formula, space group, system, theory, computed band gap Eg [eV], lab value
CaSe2, "C2/c, no. 15", -, B3PW91, 1.73, -
Pb7S5Se2, "C2/m, no. 12", -, PBE0, 1.40, -
Nb2CN, P-3m1, -0.75% biaxial strain in the (10-10) plane, DFT-r2SCAN, 0.00, -
RbGeO, "I4/mmm, no. 139", -, DFT-HSE06, 0.00, -
Ga4Al4Te3SeS4, "P3m1, no. 156", -, r²SCAN+D3(BJ), 1.34, -
AlAsO4, C2221, -2% biaxial strain in the (001) plane, DFT-HSE06, 6.23, -
Li2O, Pnma, -, r²SCAN0, 8.92, Li2O (Fm-3m): optical gap 6.6 eV (optical absorption)
BeZnSeTe, "Pmm2, no. 25", -1% isotropic strain within the (010) plane, DFT-HSE06, 2.23, -